## ordered Ta₀.₅Nb₀.₅Pd₃ (space group P-6m2)
LDA (VWN) results
remark: doubtful: it includes the strain energy of another functional's geometry
ΔH_mix relative to NbPd₃ (P63/mmc) and TaPd₃ (P63/mmc): -0.724 meV per atom

## Nb4ZnSi (space group P4/mcc), (101) surface, 7.8 Å film
PBEsol results
electronic DOS in a window of about ±0.2 eV centered on the Fermi energy: 0.902 states/eV per atom

## ordered Sn₀.₄Ge₀.₂Si₀.₄ (space group C2/m)
PBEsol results
V/N: 26 Å3/atom

## CuAl2-type iron digermanide
LDA results
electronic DOS in a window of about ±0.4 eV centered on the Fermi energy: 0.538 states/eV per atom
spin polarization near the Fermi level: -22.12 %
maximum atom-resolved spin moment: 1.548 Bohr magnetons
observed: ordered moment = 1.2 μB (tetragonal Al2Cu type, for Fe)

## Fe₅NiB₆ (space group Amm2), neutral iron vacancy defect (site 2 of 3), 36-atom cell
HSE12 results
electronic DOS in a window of about ±0.4 eV centered on the Fermi energy: 0.192 states/eV per atom
spin polarization near the Fermi level: -19.25 %
cell spin magnetic moment: 30.72 Bohr magnetons
maximum atom-resolved spin moment: 2.537 Bohr magnetons

## FrNaH2 (space group P4/nmm), (100) surface, 13.5 Å film
r²SCAN+SOC results
CBM depth below vacuum: 0.8 eV

## CdIn2SiAs4 (space group I-42m), neutral Cd-on-In antisite, 32-atom cell
SG4 results
calculated highest occupied to lowest unoccupied eigenvalue gap: 0.000 eV

## chromium dinitride (space group P-6m2)
r2SCAN results
V/N: 8 Å3/atom

## CaMgZn₂Al (100) (space group I-4m2), 6.3 Å film
SevenNet-l3i5 (machine-learned potential) results
specific surface energy: 0.7 J/m²

## HfTiNbN3 (space group P3m1), S substituting for N (next to 3 Hf and 3 Nb), 1 in 27
AM05 results
remark: doubtful: the result may have an error that comes from the set-up or the analysis
electronic DOS in a window of about ±0.4 eV centered on the Fermi energy: 0.408 states/eV per atom

## Co2NiAl (space group I-4m2), (100) surface, 3.6 Å film
HSE06 results
calculated band gap Eg: 0.0 eV

## LaO₂ (space group Immm), zirconium replacing lanthanum, 1 in 10
r2SCAN results
substitution energy: 1.0 eV

## V₃W (110) (space group Fm-3m), 6.4 Å film
HISS results
electronic DOS in a window of about ±0.2 eV centered on the Fermi energy: 0.874 states/eV per atom

## ordered NbMoS₃.₅Se₀.₅ (space group Pm), neutral sulfur vacancy defect (site 6 of 7), 24-atom cell, from the pure elements
HSE06+D3(BJ) results
remark: doubtful: it includes the strain energy of another functional's geometry
E_f: 3.6 eV

## TiNiAl₂ (001) (space group Cmcm), 12.5 Å film
HSE06 results
calculated band gap Eg: 0.0 eV

## La₂IrPd (110) (space group P4/mmm), 10.1 Å film
BLYP results
electron work function: 1.7 eV

## cubic double perovskite Ba₂YMoO₆, cobalt replacing yttrium, 1 in 4
PBEsol results
remark: doubtful: the cells may be in different spin or electronic states, so their differences needn't come from the stated change
substitution energy: 5.9 eV

## AuHf (001) (space group P4/nmm), 12.5 Å film
r2SCAN results
mean distance to the closest neighbouring atom: 2.808 angstrom
slab thickness d between the centres of the outermost atoms: 10.54 angstrom
minimum nearest-neighbour distance: 2.755 angstrom

## ordered Ta₀.₅Nb₀.₅MoS₄ (space group Pmm2), neutral molybdenum vacancy defect (site 1 of 2), 24-atom cell, from the pure elements
PET-OMat-S (machine-learned potential) results
remark: doubtful: it includes the strain energy of another functional's geometry
E_f: 6.3 eV

## BaCaMn₂O₅ (space group P4/mmm), bismuth replacing calcium, 1 in 4
TASK results
remark: not the ground state
electronic DOS in a window of about ±0.4 eV centered on the Fermi energy: 0.173 states/eV per atom
spin polarization near the Fermi level: 100 %
cell spin magnetic moment: 33 Bohr magnetons
maximum atom-resolved spin moment: 3.920 Bohr magnetons

## Pt₃Au₂, (0001)-oriented film, about 12 Å thick ({111} on the underlying cubic axes), with Ni for the outermost Pt
PBEsol+SOC results
electronic DOS in a window of about ±0.2 eV centered on the Fermi energy: 1.707 states/eV per atom
maximum atom-resolved spin moment: 0.624 Bohr magnetons
maximum on-site orbital magnetic moment (absolute value): 0.072 Bohr magnetons

## La₅Ru₂Ga (space group Fmmm), lutetium replacing lanthanum (site 1 of 3), 1 in 20
PBEsol results
electronic DOS in a window of about ±0.4 eV centered on the Fermi energy: 0.894 states/eV per atom

## VMoTaO6 (space group P-421m), (001) surface, 17.1 Å film
r2SCAN results
mean distance to the closest neighbouring atom: 1.908 angstrom
slab thickness d between the centres of the outermost atoms: 15.87 angstrom
minimum nearest-neighbour distance: 1.848 angstrom

## Sn₂Si₉C (space group P3m1), neutral tin vacancy defect (next to 4 Si), 36-atom cell
PBEsol results
electronic DOS in a window of about ±0.4 eV centered on the Fermi energy: 0.166 states/eV per atom

## FeCo₂Pd₂Pt (space group Cm)
PBEsol results
electronic DOS in a window of about ±0.4 eV centered on the Fermi energy: 1.106 states/eV per atom
spin polarization near the Fermi level: -54.25 %
maximum atom-resolved spin moment: 2.833 Bohr magnetons

## HfTiAuCu (110) (space group P4mm), 4.6 Å film
MACE-MPA-0 (machine-learned potential) results
specific surface energy: 1.4 J/m²

## Ag2CrBr6 (space group R-3)
r²SCAN+rVV10 results
V/N: 26 Å3/atom

## Fe₃Co₄ (space group R-3m)
PBEsol results
unit-cell parameter a: 3.951 angstrom
c: 16.94 angstrom

## Mg₂Sc₂MnS₆ (110) (space group C2/m), 15.7 Å film
HSE06 results
specific surface energy: 0.8 J/m²

## SrNiCu2Ga4 (space group R-3m), (10-10) surface, 5.9 Å film
r2SCAN results
electronic DOS in a window of about ±0.2 eV centered on the Fermi energy: 0.367 states/eV per atom

## MgCuP (11-20) (space group P6₃mc), 11.8 Å film
HSE06 results
remark: doubtful: the cells may differ in a second way, such as a distortion that only some of them made, so their differences needn't come from the stated change
calculated minimum direct band gap: 1.345 eV

## Pd2Au4In3, (001) film, about 8 Å thick (on the ordered crystal's own axes)
PBEsol results
unit-cell parameter a: 9.715 angstrom
b lattice parameter: 12.84 angstrom
mean distance to the closest neighbouring atom: 2.713 angstrom
z_max − z_min of the atomic positions: 6.992 angstrom